ordered Ta0.5Nb0.5N (space group P-6, no. 174) / GGA-PBE / bulk modulus K: 294 GPa
LaPd2Al3 (space group P6/mmm, no. 191) / GGA-PBEsol / bulk modulus K: 115 GPa
ferrous fluoride (FeF2) (space group P42/mnm, no. 136) / SevenNet-l3i5 (machine-learned potential) / bulk modulus K: 103 GPa; vs measured: bulk modulus = 100 GPa
rock-salt hafnium mononitride / WC / bulk modulus K: 281 GPa; vs measured: bulk modulus = 306 GPa (rock salt)
bcc barium metal / PET-OMAD-S (machine-learned potential) / bulk modulus K: 7 GPa; vs measured: bulk modulus = 10.3 GPa (bcc, 298 K, annealed)
ordered GaP0.5As0.5 (space group P3m1, no. 156) / PET-OMat-S+D3(BJ) (machine-learned potential) / bulk modulus K: 73 GPa
ordered Sn0.2Si0.8C (space group I-4, no. 82) / MACE-MPA-0 (machine-learned potential) / bulk modulus K: 189 GPa
ZrAg (space group R-3m, no. 166) / EAM (force field) / bulk modulus K: 109 GPa
ZrWN2 (space group P-3m1) / MACE-MPA-0 (machine-learned potential) / bulk modulus K: 287 GPa
WSeO6 (space group P4mm, no. 99) / PET-OMAD-S (machine-learned potential) / bulk modulus K: 102 GPa
cesium trichlorostannate (CsSnCl3) (space group Pm-3m, no. 221), in the CsGeCl3 lattice / PET-OMat-S (machine-learned potential) / bulk modulus K: 43 GPa
Au2C3I (space group R-3m, no. 166) / SevenNet-l3i5 (machine-learned potential) / bulk modulus K: 119 GPa